First-principles data

Experiment gives HgCu2I4 (I-42m) a volume of 32.45 Å³/atom (diffraction). β-HgCu2I4 (I-42m) was studied in GFN1-xTB (tight binding), where its cell volume per atom equals 33.5 Å³ per atom.

Within DFT-r2SCAN, Sc3NiCu2 (Cmmm) (+3% biaxial strain in the (001) plane) is found to have a cell volume per atom of 17.0 Å³ per atom.

AlCdAsSe (R3m) was studied in DFT-r2SCAN, where its cell volume per atom equals 25.4 Å³ per atom.

Within PET-OMat-S (machine-learned potential), Sb5AlN3P3 (P3m1) is found to have a cell volume per atom of 25.4 Å³ per atom.

Within vdW-DF3-opt2, Au2SrTe2 (I4/mmm) is found to have a cell volume per atom of 26.6 Å³ per atom.

Within r²SCAN+SOC, HfK2BrI5 (I4mm) is found to have a cell volume per atom of 41.8 Å³ per atom.

Mo5RuPtAl (Pmm2) was studied in DFT-PBEsol, where its cell volume per atom equals 14.9 Å³ per atom.

Within HSEsol+SOC, MgPb2SSe2 (Imm2) is found to have a cell volume per atom of 24.7 Å³ per atom.

TaCoCu4 (F-43m) was studied in PET-OMat-S (machine-learned potential), where its cell volume per atom equals 12.5 Å³ per atom.

Within DFT-PBEsol, AuGeP2 (I-42d) is found to have a cell volume per atom of 20.5 Å³ per atom.

Zn2HgMg2O5 (R3m) (at 12 gigapascals) was studied in optPBE-vdW, where its cell volume per atom equals 12.2 Å³ per atom.

Within AM05, Ru4Sr2Ge2AsP (Amm2) (-2% (100) biaxial strain) is found to have a cell volume per atom of 17.7 Å³ per atom.